With PET-OMat-S (machine-learned potential), we obtain for MnTe2Zn in P-3m1, #164 (remark: not the ground state) a volume of 24 Å3/atom. With DFT (PBEsol), we obtain for zinc-blende gallium arsenide in F-43m, #216 a volume of 23 Å3/atom. As measured, GaAs (F-43m) has a volume of 22.59 Å³/atom (diffraction). Calculations on ordered NiGe0.25Si0.75 in R3, #146 (+1.2% isotropic strain within the (0001) plane) with r2SCAN meta-GGA yield a volume of 12 Å3/atom. Calculations on Ba2Mn2OSb2 in P6_3/mmc, #194 (+2% isotropic strain within the (0001) plane) with MACE-MPA-0 (machine-learned potential) yield a volume of 30 Å3/atom. When unstrained Ba2Mn2OSb2 (P63/mmc) is measured, the volume is 27.50 Å³/atom (diffraction).